| compound | space group | theory | result | measured |
|---|---|---|---|---|
| Ca2MoO5 | No. 5 | DFT-r2SCAN | magnetic moment 0.00 μB per atom | - |
| Fe2Cu | No. 12 | DFT-r2SCAN | volume 11.7 Å³ per atom | - |
| Be2Al5Si2As9 | No. 21 | DFT-HSE06 | magnetic moment 0.00 μB per atom | - |
| NaLaSe2 | No. 141 | r2SCAN+rVV10 | formation energy -2.01 eV per atom | - |
| NbPo2 | No. 194 | DFT-HSE06 | calculated least direct gap 0.80 eV | - |
| Mg2ScTaO6 | No. 146 | DFT-r2SCAN | electronic permittivity 4.01; lowest optical vibration at Γ 197 cm⁻¹; highest vibration at Γ, with the longitudinal shift 797 cm⁻¹ | - |
| Hf4Ta2Mo4Pb3 | No. 123 | DFT-r2SCAN | volume 20.6 Å³ per atom | - |
| BaZr4N6 | No. 10 | DFT-r2SCAN | shear modulus 74 GPa; Young's modulus 189 GPa | - |
| Ga2Te5 | No. 87 | DFT-HSE06 | calculated band gap 1.52 eV | Ga2Te5 (I4/m): smallest direct gap = 1.36 eV (film, optical absorption corrected for scattering) |
| MgIn9 | No. 10 | r2SCAN+rVV10 | density 6.93 g/cm³; cohesive energy 2.60 eV/atom; states at Fermi level 0.409 per eV per atom | - |
| Li2Mg22N7F25 | No. 38 | r2SCAN+rVV10 | magnetic moment 0.00 μB per atom | - |
| ScInSe2 | No. 166 | r2SCAN+rVV10 | density 5.27 g/cm³; energy above competing phases 36 meV/atom; cohesive energy 4.43 eV/atom | - |